Crystal  Space group  Method  Volume [Å³/atom]  lab value
RhMo₄B₄  C2/m  r2SCAN  11  -
cadmium telluride  Pbca  r2SCAN+rVV10  35  CdTe (F-43m): volume 34.01 Å³/atom (diffraction)
BiPt₄Sc₄Sb₃  P4̄3m  r2SCAN  22  -
HfMnO₃  R3̄  r2SCANh  12  -
GaPt₂Se₅F  P2₁/m  r2SCAN+rVV10  21  -
CuYBaO₃  C2/m  r2SCAN  18  -
WNbZrN₅  C2/m  r2SCAN  13  -
Mo₄Li₃O₅N₃  C2/m  r2SCANh  10  -
Fe₅YO₈  F4̄3m  r2SCAN  11  -
Mo₇C₂  P3̄m1  r2SCAN  14  -
tungsten dinitride  P4₂/mnm  r2SCAN  11  WN2 (R-3m): volume 13.18 Å³/atom (diffraction)
Au₂Co₃O₆  P3̄m1  r2SCAN+U  11  -
beryllium aluminate  Pnma  r2SCAN  8  volume 8.12 Å³/atom (298 K, diffraction)
FeKSe₂  C2/c  r2SCAN+rVV10  27  -
LiMg2Fe3O4(BO3)2  Pbam  r2SCAN+U  9  -
Zn₂AgF₆  P4₂/mnm  r2SCAN  12  -